NiCl2 in Fd-3m was studied in DFT (PBE), where its volume equals 21 Å³ per atom. As measured, NiCl2 (R-3m) has a volume of 20.31 Å³/atom (diffraction).

UAg2Cl6 in P321 was studied in r²SCAN+rVV10, where its volume equals 22 Å³ per atom.

Within r2SCAN meta-GGA, ZnPtLaSi2 in I4mm is found to have a volume of 19 Å³ per atom.

CrB-type ScSi in Cmcm was studied in r2SCAN meta-GGA, where its volume equals 18 Å³ per atom.

BaNiF4 in Cmc21 was studied in r²SCAN+U, where its volume equals 15 Å³ per atom. In experiments on BaNiF4 (Cmc21), the volume is 14.59 Å³/atom (296 K, diffraction).

Si4HBr in P3m1 was studied in optB86b-vdW, where its volume equals 21 Å³ per atom.

Within r²SCAN+U+rVV10, Mn4NI5 in I-4 is found to have a volume of 32 Å³ per atom.

Within r²SCANh, CrTlF3 in I4/mcm is found to have a volume of 15 Å³ per atom.

Tl2BaCl4 in I4/mmm was studied in r²SCAN+rVV10, where its volume equals 30 Å³ per atom.

Within r²SCAN+rVV10, FeRbCl4 in I4_1/a is found to have a volume of 30 Å³ per atom. Experiment gives FeRbCl4 (Pnma) a volume of 31.08 Å³/atom (293 K, diffraction).

Within DFT (PBEsol), Tl3BrF2 in Cmcm is found to have a volume of 28 Å³ per atom.

Within r2SCAN meta-GGA, Hf3Ni4Os3B2 in R3m is found to have a volume of 13 Å³ per atom.

Mn3LiTe4 in P-3m1 was studied in r2SCAN meta-GGA, where its volume equals 24 Å³ per atom.

cristobalite-type GeO2 in P4_12_12 was studied in r2SCAN meta-GGA, where its volume equals 15 Å³ per atom. Experimentally, GeO2 (P42/mnm) has a volume of 9.20 Å³/atom (diffraction).

Pt4Ba2Si in I-4m2 was studied in r2SCAN meta-GGA, where its volume equals 25 Å³ per atom.

Within r²SCAN+rVV10, Ac2TcO4 in I4/mmm is found to have a volume of 16 Å³ per atom.

Within r2SCAN meta-GGA, Li9BN4 in P2/m is found to have a volume of 10 Å³ per atom.

Within DFT (PBE), NiSeO3 in Pnma is found to have a volume of 11 Å³ per atom.

AlZnNa3S4 in I4_1cd was studied in r²SCANh, where its volume equals 21 Å³ per atom.

GaPtRuUSi in P4/nmm was studied in r2SCAN meta-GGA, where its volume equals 18 Å³ per atom.

Within r2SCAN meta-GGA, SrCaSiO4 in Pnma is found to have a volume of 15 Å³ per atom. In the lab, SrCaSiO4 (Pna21) shows a volume of 13.21 Å³/atom (diffraction).

Within DFT (PBE), V4SiB4 in Immm is found to have a volume of 9 Å³ per atom.

Within r2SCAN meta-GGA, Sr2IrO4 in Cmce is found to have a volume of 14 Å³ per atom. Experiment gives Sr2IrO4 (I41/acd) a volume of 13.89 Å³/atom (diffraction).

Within r2SCAN meta-GGA, Pd3YSi2 in Imma is found to have a volume of 17 Å³ per atom.

IrAgO2 in R-3m was studied in HSE06 hybrid DFT, where its volume equals 13 Å³ per atom.

Within r²SCAN+rVV10, OsPS in P2_1/c is found to have a volume of 15 Å³ per atom.

Within r2SCAN meta-GGA, diopside (CaMgSi2O6) in C2/c is found to have a volume of 11 Å³ per atom. Measurements on it find a volume of 10.97 Å³/atom (diffraction).

NbOBrF2 in Cm was studied in r²SCAN+rVV10, where its volume equals 19 Å³ per atom.

B7O9Cl3 in R3 was studied in r2SCAN meta-GGA, where its volume equals 27 Å³ per atom.

Within r2SCAN meta-GGA, CrCdF6 in R-3 is found to have a volume of 13 Å³ per atom. When it is measured, the volume is 13.42 Å³/atom (diffraction).

Within r2SCAN meta-GGA, MnTiP in Pnma is found to have a volume of 13 Å³ per atom.

Within DFT (PBE), Cd3AsI3 in Cmc2_1 is found to have a volume of 40 Å³ per atom.